[r2SCAN-L] cubic Heusler Mn3Ga: DOS near EF (about ±0.2 eV) = 0.684 states/eV per atom, Fermi-surface average of vF = 2.115 10⁵ m/s, maximum local spin moment = 3.067 Bohr magnetons; vs experiment: Mn3Ga (I4/mmm): ordered moment 2 μB (powder, for Mn, neutron diffraction)
[hybrid DFT (HSE06)] Y3RhAgPdGa3 (#174), uniaxially strained by -1.5% along [11-20]: DOS near EF (about ±0.2 eV) = 0.666 states/eV per atom, strain energy per atom = 1.014 meV/atom, longitudinal stress in uniaxial tension (+) or compression (−) = -0.762 GPa
[DFT (PBEsol)] Ag3In2Sn2 (#107), -1% biaxial strain parallel to (001): DOS near EF (about ±0.2 eV) = 0.316 states/eV per atom, strain energy per atom = 0.139 meV/atom, mean in-plane stress (negative in compression) = -0.159 GPa
[MS1] CeRuSbO (#129): DOS near EF (about ±0.2 eV) = 0.784 states/eV per atom, near-EF spin polarization = 60.08 %, maximum local spin moment = 0.797 Bohr magnetons
[vdW-DF3-opt2] Ca2PdAu3In2 (P3m1): DOS near EF (about ±0.2 eV) = 0.477 states/eV per atom
[DFT (PBEsol)] CoNi5 (C2/m), -2% biaxial strain in the (001) plane: DOS near EF (about ±0.2 eV) = 1.268 states/eV per atom, near-EF spin polarization = -75.28 %, maximum local spin moment = 1.673 Bohr magnetons, strain energy per atom = 13.79 meV/atom, mean in-plane stress (negative in compression) = -11.04 GPa
[DFT (LDA)] Ti2GaC MAX phase (#194), uniaxially strained by +2.4% along [0001], zero transverse strain: DOS near EF (about ±0.2 eV) = 0.354 states/eV per atom
[rMS-RPBEl] SrCuO2 (Cmcm), -3.6% uniaxial strain along [001], other dimensions held: DOS near EF (about ±0.2 eV) = 0.168 states/eV per atom
[DFT (PBEsol)] Hf2Nb3N4 (P-3m1): DOS near EF (about ±0.2 eV) = 0.331 states/eV per atom
[vdW-DF-cx] HfMo3N4 (#12), uniaxially strained by -2% along [001]: DOS near EF (about ±0.2 eV) = 0.353 states/eV per atom
[r2SCAN+rVV10] HfVS3Te (#156), +3% biaxial strain parallel to (0001): DOS near EF (about ±0.2 eV) = 0.375 states/eV per atom, near-EF spin polarization = 80.99 %, maximum local spin moment = 1.557 Bohr magnetons, strain energy per atom = 16.05 meV/atom, mean in-plane stress (negative in compression) = 3.794 GPa
[DFT (PBEsol)] Nb5Se4 (I4/m), +2.25% shear strain between [001] and [100]: DOS near EF (about ±0.2 eV) = 0.544 states/eV per atom, strain energy per atom = 2.287 meV/atom, shear stress component = 1.757 GPa
[WC] TiPd2 (I4/mmm): DOS near EF (about ±0.2 eV) = 0.716 states/eV per atom, Fermi-surface average of vF = 3.205 10⁵ m/s
[r2SCAN+rVV10] Ni2SnCuIn2 (P-6m2): DOS near EF (about ±0.2 eV) = 0.546 states/eV per atom
[AM05] Zr3GaN (#63), uniaxially strained by -1% along [001]: DOS near EF (about ±0.2 eV) = 0.605 states/eV per atom
[DFT (r2SCAN)] LuBiO2 (#166), uniaxially strained by -1.5% along [0001]: DOS near EF (about ±0.2 eV) = 0.112 states/eV per atom, strain energy per atom = 3.137 meV/atom, longitudinal stress in uniaxial tension (+) or compression (−) = -3.643 GPa